crystal; symmetry; system; theory; mean atomic volume [Å³/atom]; measured
TiTaSi2; #25; -; MACE-MPA-0 (machine-learned potential); 15; -
HfZr2NbN4; #65; -; PET-OMAD-S (machine-learned potential); 11; -
ordered Zr0.5Ti0.5C; #59; -; GGA-PBEsol; 11; -
CoCu2Al; #123; -; GGA-PBE; 12; -
ZrSi2N4; Pm; -; GFN1-xTB (tight binding); 13; -
CrVSe2Te2; #187; -3% biaxial strain in the (0001) plane; rev-vdW-DF2; 21; -
baddeleyite-type TaNO; -; +0.75% uniaxial strain along [100]; PET-MAD-S 1.6 (machine-learned potential); 11; unstrained TaNO (P21/c): volume = 10.76 Å³/atom (diffraction)
cesium bismuthide; #225; -; GGA-PBEsol; 49; -